Simulation summary

- MgCdSTe (P3m1, #156), +1% (0001) biaxial strain: PET-OMAD-S (machine-learned potential) (remark: without LO-TO splitting) highest optical phonon frequency at Γ 336 cm⁻¹
- In2PAs (R3m), +1.2% biaxial strain in the (0001) plane: r2SCAN+rVV10 calculated lowest direct bandgap 0.188 eV
- HfAu₂ (I4/mmm, #139): MACE-MPA-0 (machine-learned potential) volume per atom 18.7 Å3/atom
- HfSnO₄ (P4̄m2, #115): DFT (PBE) (remark: doubtful: it includes the strain energy of another functional's geometry) enthalpy of formation -2.43 eV per atom
- VNbSiN (R3m, #160), at p = 1.5 GPa: DFT (r2SCAN) unit-cell edge length a 2.977 Å, c-axis length 19.45 Å, mass density 6.202 g/cc, average nearest-neighbor distance 2.191 Å, minimum first-shell distance around V 1.969 Å, maximum first-shell bond length around vanadium 1.969 Å
- BiFeTa₂O₈ (Cm, #8), ε_[010] = +1%, uniaxial: PBE+U largest single-site spin moment (m_max) 4.224 μB
- TiGeO4 (P-421m): DFT (PBEsol) mass density 5.128 g/cc, average nearest-neighbor distance 1.909 Å, unit-cell edge length a 4.503 Å, c-axis length 5.893 Å, average Ti-site bond length (6 nearest neighbors) 1.955 Å
- Sc₂YAlN₄ (Cm, #8): DFT (PBEsol) (remark: doubtful) mean high-frequency relative permittivity 9.824
- Li₃Ag (I4/mmm, #139): DFT (PBEsol) volume per atom 16.1 Å3/atom
- TaNbVN3 (P3m1), at 6 GPa: DFT (PBEsol) relative change in volume ΔV/V_0 -1.663 %
- AgCoOS (R3m, #160): DFT (PBE) (remark: doubtful: the gap is so narrow that the bands may be inverted) average electron effective mass 0.34 m₀
- Y₂GeSiO₇ (Cm, #8), ε_[001] = +1%, uniaxial: DFT (PBEsol) calculated band gap 4.46 eV
- InGa5Se6 (Cm): HSE06@PBE calculated band gap 1.52 eV
- CsNbF6 (R-3), -1.5% uniaxial strain along [0001], other dimensions held: DFT (PBEsol) average nearest-neighbor distance 2.057 Å, minimum first-shell distance around Nb 1.905 Å, maximum first-shell bond length around niobium 1.905 Å
- CdZnSeTe (P3m1, #156): DFT (PBE) enthalpy of formation -0.55 eV per atom
- Pb₂FeTaO₆ (lead ferrotantalate) (P4/mmm, #123): DFT (PBE) magnetic moment per atom 0.44 μB/atom
- Au6SbAsO8 (P23): DFT (PBEsol) density of states N(E) averaged over approximately E_F ± 0.4 eV 0.419 states/eV per atom
- TiZrO4 (Cmmm): SevenNet-l3i5 (machine-learned potential) enthalpy of formation -3.12 eV per atom; vs measured: TiZrO4 (alloy, Pbcn): formation enthalpy = -2024 kJ/mol, or -3.496 eV/atom (298.15 K, oxide-melt solution calorimetry)
- In₂Ga₂SSe₃ (P3m1, #156): GW (G0W0@PBE) calculated band gap 1.25 eV
- GaHfP₂F (P6̄m2, #187): DFT (PBEsol) volume per atom 18.6 Å3/atom
- zinc-blende beryllium selenide (F4̄3m, #216): DFT (r2SCAN) Poisson's ratio (Voigt–Reuss–Hill average) 0.215, polycrystalline longitudinal sound velocity 6.056 km/s, isotropic aggregate V_S 3.648 km/s, Debye temperature from elastic constants 464.9 K
- Ti₃VSi₈ (C222, #21): DFT (PBEsol) volume per atom 13.5 Å3/atom
- SnGe₂S₃ (Cm, #8): DFT (LDA) enthalpy of formation -0.38 eV per atom
- CdAlGaS4 (P2), -1% uniaxial strain along [100]: HSE06@PBE calculated band gap 3.40 eV